Calculated properties

| crystal | symmetry | method | cell volume per atom [Å^3/atom] | experiment |
|---|---|---|---|---|
| LuCuSi | P63mc | HSEsol | 16.9 | LuCuSi (P63/mmc): volume 17.33 Å³/atom (diffraction) |